When trigonal IrBaGeO6 in #149 is calculated with HSE06 hybrid DFT, the magnetic moment per atom is 0.33 μB per atom.
When orthorhombic CoCsS2 in #71 is calculated with r2SCAN meta-GGA, the magnetic moment per atom is 0.93 μB per atom.
We ran HSE12 on K2BaMnV2O8 in P-3m1 (-2% biaxial strain in the (11-20) plane) and found that its magnetic moment per atom is 0.36 μB per atom.
When cubic CoTi in #221 (-3.6% uniaxial deformation along [111]) is calculated with HSE12s (remark: doubtful), the magnetic moment per atom is 0.44 μB per atom.
When rhombohedral CoYF6 in #148 is calculated with rMS-RPBEl, the magnetic moment per atom is 0.50 μB per atom.
We ran HSEsol on tetragonal In3Fe in #136 (at the lattice parameters of RuIn3) and found that its magnetic moment per atom is 0.67 μB per atom.
We ran r²SCAN+rVV10 on trigonal SnVW2Te8 in #156 and found that its magnetic moment per atom is 0.11 μB per atom.
We ran DFT (PBEsol) on rhombohedral Ni3Co3Ir in #160 and found that its magnetic moment per atom is 1.00 μB per atom.
We ran DFT (PBEsol) on orthorhombic Ni5Co6Ir in #65 (under uniaxial strain of +4.5% in the [001] direction, other dimensions fixed) and found that its magnetic moment per atom is 1.17 μB per atom.
When Sc3CoZn2 in P4/mmm is calculated with vdW-DF-cx, the magnetic moment per atom is 0.00 μB per atom.
We ran DFT (PBEsol) on tetragonal NpAsTe in #129 (+1% uniaxial deformation along [001]) and found that its magnetic moment per atom is 1.20 μB per atom.
We ran rev-vdW-DF2 on monoclinic VBaI4 in #10 (parallel spin configuration) and found that its magnetic moment per atom is 0.50 μB per atom.
When orthorhombic BiIn2IrO8 in #65 (under biaxial strain of +1.6% in the (001) plane) is calculated with r2SCAN meta-GGA, the magnetic moment per atom is 0.17 μB per atom.
When ZnNi5 in P-62m is calculated with DFT-LDA, the magnetic moment per atom is 0.29 μB per atom.
When tetragonal Ni5Pt4 in #139 is calculated with optB88-vdW, the magnetic moment per atom is 0.48 μB per atom.
We ran r²SCAN+rVV10 on Cs2NiRhS4 in P2/c (-3% uniaxial strain along [010], other dimensions held) and found that its magnetic moment per atom is 0.12 μB per atom.
When Heusler FeCo2Si (sheared by +1.8% between the [001] and [110] axes) is calculated with PBEsol+SOC, the magnetic moment per atom is 1.30 μB per atom. As measured, unstrained FeCo2Si (L2_1 Heusler, Fm-3m) has a saturation moment per atom of 1.492 μB (5 K, SQUID magnetometry).
We ran r2SCAN meta-GGA on monoclinic VMnSe3 in #11 (under biaxial strain of +1.5% in the (001) plane) and found that its magnetic moment per atom is 0.00 μB per atom.
We ran TM on L10 iron platinum (sheared by +1.5% between the [110] and [001] axes) and found that its magnetic moment per atom is 1.64 μB per atom. In the lab, unstrained FePt (P4/mmm) shows a net moment of 1.7 μB/atom.
We ran HLE17 on hexagonal gadolinium(III) oxide in #164 (sheared by +1.8% between the [11-20] and [1-100] axes) and found that its magnetic moment per atom is 2.80 μB per atom.
We ran AM05+U+SOC on Sr2FeNbO6 in C2/m (remark: not the ground state) and found that its magnetic moment per atom is 0.50 μB per atom.
When orthorhombic Ag2Mo in #71 is calculated with r2SCAN meta-GGA (remark: doubtful), the magnetic moment per atom is 0.40 μB per atom.
When trigonal AlIrBaO6 in #162 is calculated with r2SCAN meta-GGA (remark: doubtful), the magnetic moment per atom is 0.03 μB per atom.
We ran MGGAC on tetragonal Fe5NbHf4 in #123 (alternating spin-up and spin-down (110) planes) and found that its magnetic moment per atom is 0.00 μB per atom.